DFT results

crystal & symmetry & system & functional & result & experimental value \\
\hline
orthorhombic In$_2$AlP$_2$Sb & Imm2 & - & GGA-PBEsol & computed band gap 0.29 eV & - \\
hexagonal InS & P6$_3$/mmc & on the lattice of InSe & PET-OMAD-S+D3(BJ) (machine-learned potential) & second-order elastic constant C$_{44}$ 8.05 GPa; isotropic Poisson ratio (VRH) 0.155 & - \\
orthorhombic Au$_4$AgIn$_2$Sn & Pmm2 & - & GGA-PBE & average volume per atom 21.5 Å³ per atom & - \\
rock-salt YAs & Fm-3m & - & LDA & average volume per atom 23.1 Å³ per atom & volume 24.21 Å³/atom (diffraction) \\
Na2TiCl6 & Fm-3m & - & GW (G0W0 from PBE) & computed minimum vertical band gap 4.484 eV & - \\
TaVSe5 & Pm & +1% biaxial strain in the (001) plane & PET-OMat-S+D3(BJ) (machine-learned potential) & average volume per atom 27.8 Å³ per atom & - \\
theta-Al$_2$O$_3$ & - & - & GGA-PBE & average volume per atom 9.7 Å³ per atom & volume 9.37 Å³/atom (diffraction) \\
TiAl2 & Cmmm & - & r²SCAN & crystallographic density D$_x$ 3.590 g/cm³; mean nearest-neighbour distance 2.720 Å; cell parameter a 3.911 Å; b-axis lattice constant 12.07 Å; unit-cell parameter c 3.991 Å; average of the 10 shortest interatomic distances from the Ti site 2.788 Å & a = 3.959, b = 12.094, c = 4.032 Å (diffraction, on the paper's own axes); TiAl2 (I41/amd): density 3.512 g/cm³ (X-ray density) \\
cubic RuGe & Pm$\bar{3}$m & - & GGA-PBEsol & K$_0$ 236 GPa & - \\
In2GaAlO6 & P-6m2 & +1% biaxial strain in the (0001) plane & r²SCAN & lowest optical phonon frequency at Γ (imaginary shown as negative) 92.10 1/cm & - \\
Na2AgI3 & P-3m1 & +0.8% biaxial strain in the (0001) plane & GGA-PBEsol & lowest optical phonon frequency at Γ (imaginary shown as negative) 40.26 1/cm & - \\
cubic Zr$_3$Ag & Pm$\bar{3}$m & -1% biaxial strain in the (001) plane & revPBE & average volume per atom 21.6 Å³ per atom & unstrained Zr3Ag (P4/mmm): volume 20.78 Å³/atom (diffraction) \\